[HSE06+D3(BJ)] AgH4C2N3Se2 (space group P21/c): theoretical lowest direct band-gap energy E_dir = 3.118 eV
[OFR2] NaLi3Au4Br8 (space group R-3m), ε_biax = +2.4% in the (0001) plane: theoretical lowest direct band-gap energy E_dir = 2.901 eV
[TPSSh] In2Al3As3Sb2 (space group Imm2): theoretical lowest direct band-gap energy E_dir = 0.985 eV
[HISS] C18H10Cl2N2 (space group P21/c): theoretical lowest direct band-gap energy E_dir = 3.252 eV, orientationally averaged effective hole mass (harmonic average) = 3.590 m₀
[HSE06@PBE] WSe3 (space group P4/mbm): theoretical lowest direct band-gap energy E_dir = 1.430 eV
[DFT-PBEsol] Ba6SbP5 (space group P31m): theoretical lowest direct band-gap energy E_dir = 0.484 eV
[r2SCANh] C10H12N2O8S2 (space group P-1), ε_biax = -2% in the (001) plane: theoretical lowest direct band-gap energy E_dir = 4.762 eV
[hybrid DFT (HSE06)] FePTe (space group P2_1/c): theoretical lowest direct band-gap energy E_dir = 1.933 eV
[PBEsol0] Hf2Zr2SSe7 (space group P3m1), +3% (0001) biaxial strain, out-of-plane dimension fixed: theoretical lowest direct band-gap energy E_dir = 2.446 eV
[DSH] Sr2SiS4 (space group Ama2): theoretical lowest direct band-gap energy E_dir = 5.166 eV; vs experimental value: Sr2SiS4 (monoclinic P21/m): band gap = 4.35 eV (powder, diffuse reflectance)
[hybrid DFT (HSE06)] Ba2SrPbS4 (space group P2/m): theoretical lowest direct band-gap energy E_dir = 3.214 eV
[WC] BaSnTi2O6 (space group Cm): theoretical lowest direct band-gap energy E_dir = 2.017 eV
[DSH] C6Cl4O2 (space group P21/c), -1.5% biaxial strain in the (001) plane: theoretical lowest direct band-gap energy E_dir = 4.383 eV
[r2SCAN0] Cs2PbO2 (space group P-1): theoretical lowest direct band-gap energy E_dir = 3.591 eV
[DFT (r2SCAN)] PbBi2S4 (space group Cmcm): theoretical lowest direct band-gap energy E_dir = 1.377 eV
[HSE06+D3] C10H6Se2 (space group P-1): theoretical lowest direct band-gap energy E_dir = 3.223 eV, orientationally averaged effective hole mass (harmonic average) = 2.346 m₀
[MN12-SX] LiSeAsS (space group Cm), +1% (100) biaxial strain, out-of-plane dimension fixed: theoretical lowest direct band-gap energy E_dir = 1.093 eV, optical transition energy (median) = 1.778 eV
[HSE06@PBE] HfSnO4 (space group Pmn2_1): theoretical lowest direct band-gap energy E_dir = 4.124 eV
[hybrid DFT (HSE06)] BaSrHf2O6 (space group P4/mmm): theoretical lowest direct band-gap energy E_dir = 5.532 eV
[mBEEF] C2H6N10S2 (space group P-1), at 3 GPa: theoretical lowest direct band-gap energy E_dir = 2.268 eV
[HSE06+D3(BJ)] Al4SeS3 (space group P1), fixed Ga4SeS3 cell: theoretical lowest direct band-gap energy E_dir = 1.908 eV
[N12] La2C2As4ClF (space group Pm): theoretical lowest direct band-gap energy E_dir = 0.521 eV
[vdW-DF3-opt1] InSiTe3 (space group P-31m), +4.5% shear strain between [11-20] and [1-100]: theoretical lowest direct band-gap energy E_dir = 0.543 eV
[r2SCANh] Sn3O4 (space group Pbam): theoretical lowest direct band-gap energy E_dir = 1.837 eV
[optB88-vdW] Na3CaYTe4 (space group P-43m): theoretical lowest direct band-gap energy E_dir = 2.443 eV
[DFT (r2SCAN)] Zr3Pt2NiGe3 (space group P3m1), fixed Ti3Pt2NiGe3 cell: theoretical lowest direct band-gap energy E_dir = 1.561 eV
[evGW@r2SCAN] LaBi2O4I (space group P4/mmm): theoretical lowest direct band-gap energy E_dir = 3.138 eV
[hybrid DFT (HSE06)] Zn3V2O8 (space group R-3m), ε_biax = +2% in the (0001) plane: theoretical lowest direct band-gap energy E_dir = 4.694 eV, strain energy = 5.563 meV/atom, mean in-plane stress (negative in compression) = 3.902 GPa; vs experimental value: unstrained Zn3V2O8 (Cmce): band gap = 2.96 eV (powder, UV-vis absorption edge with integrating sphere)
[evGW0@r2SCAN] Li2HgGeS2Se2 (space group Fmm2), ε_biax = -2% in the (001) plane: theoretical lowest direct band-gap energy E_dir = 2.848 eV
[hybrid DFT (HSE06)] Mg3Be4S3Te4 (space group R3m): theoretical lowest direct band-gap energy E_dir = 1.926 eV
[hybrid DFT (HSE06)] LiPAsN (space group I2_12_12_1): theoretical lowest direct band-gap energy E_dir = 1.899 eV
[hybrid DFT (HSE06)] ZnSnGePAs (space group P1), ε_biax = +1% in the (001) plane: theoretical lowest direct band-gap energy E_dir = 0.634 eV